{"formula": "Fe2C", "sg": "Pnnm", "case": "spins alternating (100) planes", "xc": "DFT (PBE)", "net moment [μB per atom]": 0.00, "experiment": "Fe2C (χ, C2/c): saturation moment per atom 1.17 μB"}
{"formula": "CrN₂Nb", "sg": "R3̄m", "case": "at a pressure of 20 GPa", "xc": "r2SCAN meta-GGA", "remark": "doubtful: it relaxed to a cell whose proportions differ from the given one's by over 8%", "net moment [μB per atom]": 0.57}
{"formula": "CuSnO3", "sg": "R-3", "xc": "DFT (PBEsol)", "net moment [μB per atom]": 0.20}
{"formula": "Cl₄CrFe", "sg": "Cm", "xc": "DFT (PBE)", "net moment [μB per atom]": 1.31}
{"formula": "NiSe", "sg": "R-3m", "xc": "DFT (PBE)", "net moment [μB per atom]": 0.00}
{"formula": "ClMn₂P", "sg": "P6̄m2", "case": "using the Mn₂AsCl cell parameters", "xc": "HSE06 hybrid DFT", "net moment [μB per atom]": 0.00}
{"formula": "AgCoMo₃Nb₃", "sg": "R3", "case": "+1.5% equibiaxial strain in (0001), other strain components zero", "xc": "DFT (PBE)", "net moment [μB per atom]": 0.17}
{"formula": "Co₂FeInO₅", "sg": "P6₃/mmc", "xc": "PBE+U", "net moment [μB per atom]": 0.00}
{"formula": "VS2", "case": "sheet, +1.2% biaxial strain in its plane", "xc": "PW91", "remark": "doubtful", "net moment [μB per atom]": 0.09}
{"formula": "Co₂Cu₃Ir₂Ni", "sg": "P1", "xc": "DFT (PBE)", "net moment [μB per atom]": 0.55}
{"formula": "FeMn2CSn", "sg": "P4/mmm", "case": "at 2 GPa", "xc": "DFT (PBEsol)", "net moment [μB per atom]": 0.67}
{"formula": "Co₃Fe₄Rh", "sg": "P4/mmm", "case": "at a pressure of 9 GPa", "xc": "DFT (PBE)", "net moment [μB per atom]": 2.18}
{"formula": "Co₂La₂O₇Sr", "sg": "Cm", "xc": "r2SCAN meta-GGA", "net moment [μB per atom]": 0.36}
{"formula": "CSiVZr", "sg": "R3m", "xc": "r2SCAN+D3(BJ)", "net moment [μB per atom]": 0.19}
{"formula": "Heusler Fe₂GeMn", "xc": "DFT (PBEsol)", "net moment [μB per atom]": 0.75, "experiment": "Fe2GeMn (hexagonal DO19, P63/mmc): saturation moment per atom 1.255 μB (5 K, vibrating sample magnetometry)"}
{"formula": "EuGa₃Ni₂", "sg": "Cmcm", "xc": "PBE+U", "net moment [μB per atom]": 1.19}